Simulation summary

## Cu3Au-type PtCu3, at 2.5 gigapascals
PBE results
lattice parameter a: 3.712 Å
density ρ: 12.53 g/cm3
average nearest-neighbour interatomic distance: 2.625 Å
distance from platinum to the closest atom in its first coordination shell: 2.625 Å
maximum distance from Pt to its first-shell neighbors: 2.625 Å
ΔV/V: -1.433 %
experiment: PtCu3 (ordered Cu3Au type, Pm-3m) at ambient pressure: a = 3.682 Å

## B2 CoFe (space group Pm-3m), +3% uniaxial strain along [111]
r²SCAN results
computed band gap: 0.00 eV
experiment: unstrained CoFe (phase not stated): band gap 0 eV (metallic, no gap)

## RuCo2NiSi8 (space group Cmmm)
PET-OMat-S (machine-learned potential) results
frequency of the lowest Γ-point optical mode (negative values denote imaginary frequencies): 58.83 cm⁻¹

## monoclinic Cd3 Hg1 S1 Te3 (space group #6), +0.5% equibiaxial strain in (100)
RPBE results
strain energy per atom: 0.403 meV/atom
average of the two in-plane principal stresses (tension taken as positive): 0.351 GPa

## rutile GeO2 (space group P42/mnm)
PBEsol results
remark: doubtful
formation enthalpy: -1.76 eV atom⁻¹
experiment: formation enthalpy -580 kJ/mol, or -2 eV/atom (tetragonal, 298 K)

## trigonal B1 In1 Sb2 (space group #156)
PET-OMat-S (machine-learned potential) results
cell volume per atom: 25.9 A^3/atom

## monoclinic As3 B5 Ga1 N3 (space group #8)
PET-OMAD-S (machine-learned potential) results
formation enthalpy: -0.10 eV atom⁻¹

## cubic barium titanate (space group #221)
HSE06 results
computed minimum direct band gap: 3.190 eV
experiment: band gap 3.41 eV (thermal gap from high-temperature equilibrium conductivity (above 600 C), conductivity minimum vs PO2)

## monoclinic Ga2 Ge1 O7 Si1 (space group #8), at the lattice parameters of In2GeSiO7
HSE06@PBE results
computed minimum direct band gap: 3.400 eV

## monoclinic ordered SnS1.75Se0.25 (space group #8)
PBEsol+D3(BJ) results
computed band gap: 0.95 eV

## β-Sn (space group I41/amd), -0.8% uniaxial strain along [110]
PET-OMAD-S (machine-learned potential) results
cell volume per atom: 26.7 A^3/atom
experiment: unstrained Sn (I41/amd): volume 27.06 Å³/atom (298 K, diffraction)

## wurtzite AlN (space group P63mc), on the lattice of GaN
PBE0 results
computed minimum direct band gap: 5.568 eV
experiment: unstrained AlN (2H, P63mc): band gap 6.2 eV (direct)

## CuAu-ordered In0.5Ga0.5Sb, -3% equibiaxial strain in (110)
PBE+D3 results
strain energy per atom: 13.00 meV/atom
average of the two in-plane principal stresses (tension taken as positive): -2.214 GPa

## Pd2Na (space group P63/mmc), +1.2% biaxial strain in the (0001) plane
PBE results
out-of-plane strain ε⊥ for the (0001) orientation: -0.770 %

## sodium tetrachlorobismuthate, 2D sheet, biaxial strain ε∥ = +1%
PBEsol+D3 results
ionization potential: 7.46 eV

## monoclinic ordered Ga0.75Al0.25P (space group #8)
PET-OMAD-S (machine-learned potential) results
cell volume per atom: 20.2 A^3/atom